First-principles data

tetragonal lithium chloride LiCl (space group I4/mmm, no. 139); r2SCAN+D4; cell volume per atom 20 Å^3/atom [experimental value: LiCl (Fm-3m): volume = 17.00 Å³/atom (diffraction)]
tetragonal tantalum tungsten nitride Ta3W3N4 (space group P4mm, no. 99); PET-OMat-S (machine-learned potential); E_f -0.7 eV atom⁻¹
monoclinic ordered Mg0.5Zn0.5O (space group Cm, no. 8); DFT-PBEsol; shortest interatomic distance involving Zn 1.964 Å
cubic manganese nickel sulfide MnNiS2 (space group Fd-3m, no. 227); DFT (LDA); total magnetic moment per atom 0.7 μB per atom